Calculated properties

compound; space group; method; remark; result; expt.
Al1 Ga2 Lu1 O6; R3, No. 146; PBE; -; "elastic constant C13 93.86 GPa; elastic constant C33 251.3 GPa; elastic constant C44 73.11 GPa; Poisson's ratio (Hill average) 0.304; longitudinal speed of sound in a polycrystal 6.353 km/s; transverse speed of sound in a polycrystal 3.372 km/s"; -
Al3 As1 P2; P3m1, No. 156; PBEsol; -; "elastic constant C13 43.71 GPa; elastic constant C33 157.6 GPa; elastic constant C44 38.36 GPa; Poisson's ratio (Hill average) 0.274; Vickers hardness (empirical estimate) 6.583 GPa; longitudinal speed of sound in a polycrystal 7.022 km/s"; -
MgSiO3; R3c; PBEsol; -; "elastic constant C13 115.3 GPa; elastic constant C33 380.6 GPa; elastic constant C44 139.6 GPa; Poisson's ratio (Hill average) 0.236; longitudinal speed of sound in a polycrystal 10.40 km/s; transverse speed of sound in a polycrystal 6.108 km/s"; "MgSiO3 (Pbca): Poisson's ratio = 0.215 (295 K, Voigt-Reuss-Hill average of measured elastic constants); MgSiO3 (perovskite, Pnma): longitudinal speed of sound = 10.7 km/s (300 K), transverse speed of sound = 6.69 km/s (298 K, isotropic average)"
Al1 Ge1 H1 Sr1; P3m1, No. 156; LDA; -; "elastic constant C13 26.21 GPa; elastic constant C33 63.40 GPa; elastic constant C44 46.42 GPa; Poisson's ratio (Hill average) 0.188; longitudinal speed of sound in a polycrystal 5.199 km/s; transverse speed of sound in a polycrystal 3.223 km/s"; -
ZnInGaTe4; C2; PBEsol; doubtful: it relaxed to a cell whose proportions differ from the given one's by over 8%; "elastic constant C13 22.32 GPa; elastic constant C33 46.05 GPa; elastic constant C44 22.49 GPa; Poisson's ratio (Hill average) 0.259; longitudinal speed of sound in a polycrystal 3.150 km/s; transverse speed of sound in a polycrystal 1.796 km/s"; -
Li4ClI3; P3m1; LDA; -; "elastic constant C13 11.89 GPa; elastic constant C33 23.04 GPa; elastic constant C44 7.99 GPa; Poisson's ratio (Hill average) 0.367"; -
SrCa2F6; P-3m1; PBEsol; -; "elastic constant C13 59.62 GPa; elastic constant C33 126.0 GPa; elastic constant C44 45.34 GPa"; -
C2 Si1 Ti1; P-4m2, No. 115; PBE; -; "elastic constant C13 127.9 GPa; elastic constant C33 292.4 GPa; elastic constant C44 53.61 GPa; Poisson's ratio (Hill average) 0.346; longitudinal speed of sound in a polycrystal 8.661 km/s; transverse speed of sound in a polycrystal 4.207 km/s"; -